Simulation summary

orthorhombic ordered Mg<sub>0.5</sub>Zn<sub>0.5</sub>Te(1 1 0) surface (Pmc2<sub>1</sub>, #26), film thickness 7.8 Å / HSE06@PBE / computed min. direct gap: 2.857 eV
cubic SrH<sub>2</sub>(1 1 0) surface (Fm-3m, #225), film thickness 10.4 Å / PBE+D4 / computed min. direct gap: 1.388 eV
orthorhombic ordered K<sub>0.8</sub>Na<sub>0.2</sub>Cl(0 1 0) surface (Immm, #71), film thickness 6.2 Å / HSE06@PBE / computed min. direct gap: 6.135 eV
BiSbTe3 (C2/m) / PBE+D3(BJ) (remark: doubtful: the gap is so narrow that the bands may be crossed or inverted) / computed min. direct gap: 0.025 eV
monoclinic ordered Sc<sub>0.6</sub>Al<sub>0.4</sub>N (C2/m, #12) / r²SCAN / computed min. direct gap: 1.853 eV
orthorhombic CdSb<sub>2</sub>(1 0 0) surface (Pna2<sub>1</sub>, #33), film thickness 5.7 Å / r²SCAN / computed min. direct gap: 1.590 eV
InAl2As3 (P3m1), (11-20) surface, 6.2 Å film / HSE06@PBE / computed min. direct gap: 1.218 eV
SnS2 (Fd-3m), (001) surface, 10.3 Å film / LAK / computed min. direct gap: 1.410 eV [measured: bulk SnS2 (CdI2 type (C6), P-3m1): smallest direct gap = 2.88 eV (direct transition, optical absorption)]
α-SnS / HSE06@PBE (remark: doubtful: the k-points may have missed a band edge, or a crossing of bands) / computed min. direct gap: 1.532 eV [measured: smallest direct gap = 1.29 eV (orthorhombic layered Pmcn, 300 K, polarised photoluminescence)]
cubic HgTe(1 1 0) surface (F-43m, #216), film thickness 13.8 Å / HSE06 / computed min. direct gap: 0.870 eV [measured: bulk HgTe (zincblende, F-43m): band gap = 0.0 eV (298 K, zero-gap, direct)]
AsSbSeTe2 (R3m), sheet, 2 layers / PW91 / computed min. direct gap: 0.649 eV
orthorhombic InGaAlAs<sub>3</sub> (Imm2, #44) / PBE0@PBE / computed min. direct gap: 1.805 eV
tetragonal ordered Zr<sub>0.5</sub>Hf<sub>0.5</sub>O<sub>2</sub>(1 0 0) surface (I-4m2, #119), film thickness 4.0 Å / PBE / computed min. direct gap: 4.731 eV
monoclinic ordered Sn<sub>0.2</sub>Ge<sub>0.8</sub>S<sub>0.2</sub>Te<sub>0.8</sub>(0 1 0) surface (Cm, #8), film thickness 8.4 Å / WC / computed min. direct gap: 0.877 eV
tetragonal TiSnO<sub>4</sub> (I-4m2, #119) / HSE03 / computed min. direct gap: 3.984 eV
Mg3P2 (P-3m1), (11-20) surface, 12.4 Å film / LDA / computed min. direct gap: 0.854 eV [measured: bulk Mg3P2 (Ia-3): band gap = 1.6 eV (approximate value)]
trigonal ordered In<sub>0.5</sub>Al<sub>0.5</sub>N(11-20) surface (P3m1, #156), film thickness 10.0 Å / HSE06@PBE / computed min. direct gap: 1.957 eV [measured: In0.5Al0.5N (alloy, wurtzite, P63mc): optical gap = 2.56 eV (film, sputtered on sapphire, degenerate n-type 10^20-10^21 cm-3, Burstein-Moss shifted)]
monoclinic YTaO<sub>4</sub>(1 0 0) surface (P2<sub>1</sub>, #4), film thickness 15.3 Å / HSE06@PBE / computed min. direct gap: 4.801 eV [measured: bulk YTaO4 (C2/c): band gap = 5.0 eV (transmittance)]
orthorhombic GaB<sub>2</sub>N<sub>3</sub>(1 0 0) surface (Imm2, #44), film thickness 6.8 Å / HSE06@PBE / computed min. direct gap: 3.563 eV
rhombohedral ordered Cd<sub>0.5</sub>Hg<sub>0.5</sub>S<sub>0.5</sub>Se<sub>0.5</sub>(11-20) surface (R3m, #160), film thickness 8.5 Å / HSE06 / computed min. direct gap: 1.908 eV
rhombohedral InSe (R3m, #160) / optB88-vdW (remark: doubtful: the gap is so narrow that the bands may be crossed or inverted) / computed min. direct gap: 0.117 eV [measured: smallest direct gap = 1.35 eV (rhombohedral)]
3C-AlN(1 1 0) surface, film thickness 4.6 Å / PBEsol / computed min. direct gap: 2.081 eV [measured: AlN (F-43m): smallest direct gap = 5.93 eV (film, spectroscopic ellipsometry)]
cubic Cu<sub>2</sub>O(1 1 1) surface (Pn-3m, #224), film thickness 9.8 Å / PBE+D3 / computed min. direct gap: 0.551 eV [measured: bulk Cu2O (Pn-3m): band gap = 2.17 eV (0 K, direct)]
YAlO3 (R-3c), (11-20) surface, 5.3 Å film / PBEsol / computed min. direct gap: 4.063 eV
wurtzite SiC / r2SCAN+D4 / computed min. direct gap: 4.487 eV [measured: SiC (3C, F-43m): smallest direct gap = 6.0 eV (298 K)]
orthorhombic LiGaSSe(1 0 0) surface (Pmn2<sub>1</sub>, #31), film thickness 9.7 Å / HSE06@PBE / computed min. direct gap: 3.120 eV
beta-MgCl<sub>2</sub>, two-dimensional structure, 1-layer-thick film / PBE0@PBE / computed min. direct gap: 8.192 eV [measured: bulk MgCl2 (R-3m): band gap = 9.2 eV]
hexagonal TiSiC<sub>2</sub>(10-10) surface (P6<sub>3</sub>mc, #186), film thickness 11.1 Å / PBE / computed min. direct gap: 0.293 eV
rhombohedral InGaO<sub>3</sub> (R-3, #148) / HSE06@PBE / computed min. direct gap: 3.143 eV [measured: InGaO3 (β-Ga2O3 type, C2/m): band gap = 3.3 eV (approximate)]
stibnite Sb<sub>2</sub>S<sub>3</sub>, two-dimensional structure, 2 layers thick / r2SCAN+rVV10 / computed min. direct gap: 1.686 eV [measured: bulk Sb2S3 (Pnma): smallest direct gap = 1.72 eV (single crystal, optical absorption)]
trigonal LiCuCl<sub>2</sub> (P3m1, #156) / PBE / computed min. direct gap: 1.436 eV
tetragonal In<sub>2</sub>GaAs<sub>3</sub>(1 0 0) surface (I-4m2, #119), film thickness 4.2 Å / HSE06 / computed min. direct gap: 1.882 eV